First-principles data

When Sn3TiS7Se (P3m1, #156) is calculated with PET-MAD-S 1.6+D3(BJ) (machine-learned potential), the formation energy is -0.80 eV/atom.

We ran GW (G₀W₀@PBE) on rutile MgF2 (P42/mnm) (+3% biaxial strain in the (001) plane, other dimensions held) and found that its calculated E_g is 10.75 eV. As measured, unstrained MgF2 (P42/mnm) has a band gap of 12.4 eV (reflectance).

When Sb4SSeTe4 (C2/m) is calculated with r²SCAN (remark: doubtful: it includes the strain energy of another functional's geometry), the formation energy is -0.17 eV/atom.

When HfTiO4 (Pc) is calculated with PBEsol, the mean bond length between the Ti site and its 7 nearest neighbours is 2.115 Å.